DFT results

## hexagonal graphite (C), neutral V_C (site 1 of 2), 48-atom cell
vdW-DF-C09 results
remark: doubtful
total spin moment per cell: 0.499 μ_B
largest atomic spin magnetic moment: 0.114 μ_B

## ScAl5N6 (space group No. 12), S_N (site 2 of 2), 1 in 18
HSEsol results
remark: doubtful
total spin moment per cell: 0.250 μ_B
largest atomic spin magnetic moment: 0.114 μ_B

## CsCuO (space group No. 63), (1 0 0) facet, 11.8 Å film
rev-vdW-DF2 results
E_vac − E_VBM: 2.46 eV

## InGa2AlSb4 (space group P1), neutral Al-on-Ga antisite (site 1 of 2), 32-atom cell, from the pure elements
PBEsol results
formation enthalpy: 0.02 eV

## calcite-type FeBO3 (space group R-3c), neutral O interstitial, 40-atom cell
PW91+U results
total spin moment per cell: 0.000 μ_B
largest atomic spin magnetic moment: 4.247 μ_B

## HfTiGa2As2 (space group C2), (100) surface, 8.9 Å film
PBE results
vacuum work function: 4.25 eV

## Nb (space group No. 139), Zr_Nb, under +1.5% of biaxial strain in the (001) plane, 1 in 32
PBEsol results
unit-cell edge length a: 3.319 Å
lattice parameter c: 3.236 Å
mean distance between the dopant and its 14 nearest neighbours: 3.067 Å
volumetric strain based on volume per atom: 0.504 %

## FeB-type TiSi, (0 1 0) facet, 5.4 Å film
PBEsol results
vacuum work function: 4.15 eV

## anatase-type ZrO2 (space group I41/amd), (001) surface, 10.8 Å film
PW91 results
conduction band minimum below the vacuum level: 2.84 eV
expt.: ZrO2 (phase not stated): electron affinity = 2.5 eV

## Cd3ZnTe4 (space group P-43m)
PET-MAD-S 1.6+D3(BJ) (machine-learned potential) results
atomic volume: 32.8 Å3/atom

## NbS2 (space group No. 194), neutral V_S, 24-atom cell
PBE+D3(BJ) results
average outward movement of the atoms coordinating the defect site: 0.154 Å
maximum host-atom displacement: 0.372 Å

## scrutinyite-type SnO2, (0 0 1) facet, 7.9 Å film
PBEsol results
E_vac − E_VBM: 7.29 eV
expt.: SnO2 (rutile, P42/mnm): ionisation energy = 8.5 eV

## ordered CdS0.25Se0.75 (space group No. 8), (0 1 0) facet, 6.4 Å film
revPBE+D3(BJ) results
conduction band minimum below the vacuum level: 3.79 eV

## Pt2Si (space group No. 139), (1 0 0) facet, 11.9 Å film
PBEsol results
remark: doubtful: it includes the strain energy of another functional's geometry
γ_surf: 1.82 J/m^2

## MnP-type NiGe, (0 0 1) facet, 11.5 Å film
PET-OMat-S (machine-learned potential) results
γ_surf: 1.24 J/m^2

## ordered Cd0.5Zn0.5S0.5Se0.5 (space group No. 25)
HSE06@PBE results
computed largest eigenvalue gap in the neighborhood of the Fermi level: 1.760 eV
computed HOMO-LUMO gap: 1.760 eV
expt.: Cd0.5Zn0.5S0.5Se0.5 (wurtzite, P63mc): band gap = 2.45 eV (film, 300 K, optical transmission)

## Ru2CoNi (space group No. 47), (1 1 0) facet, 8.4 Å film
PBEsol results
vacuum work function: 5.24 eV

## Co2NiAl3 (space group P-3m1), neutral Co-on-Al antisite (next to 6 Co and 2 Ni), 36-atom cell, from the pure elements
MACE-MPA-0 (machine-learned potential) results
formation enthalpy: 1.59 eV

## ScAlN2 (space group P4/mmm), (110) surface, 4.3 Å film
PBEsol results
E_vac − E_VBM: 3.53 eV

## PtCdAl4 (space group No. 166), (11-20) facet, 6.4 Å film
PBEsol results
vacuum work function: 4.47 eV

## BiSbSeTe2 (space group No. 160), free-standing 2D crystal, 1 layer
PBE+D3(BJ) results
⟨dNN⟩: 3.009 Å
vertical height h between the lowest and highest atoms: 7.175 Å
unit-cell edge length a: 4.219 Å

## rutile GeO2
r2SCAN results
atomic volume: 9.3 Å3/atom
expt.: volume = 9.26 Å³/atom (diffraction)

## V2AlC MAX phase
r2SCAN results
unit-cell edge length a: 2.887 Å
lattice parameter c: 13.12 Å
expt.: a = 2.918 Å (powder, X-ray diffraction)

## YSe (space group I4/mmm), under -2.4% of biaxial strain in the (001) plane
LDA results
density of states N(E) averaged over approximately EF ± 0.4 eV: 0.466 states/eV per atom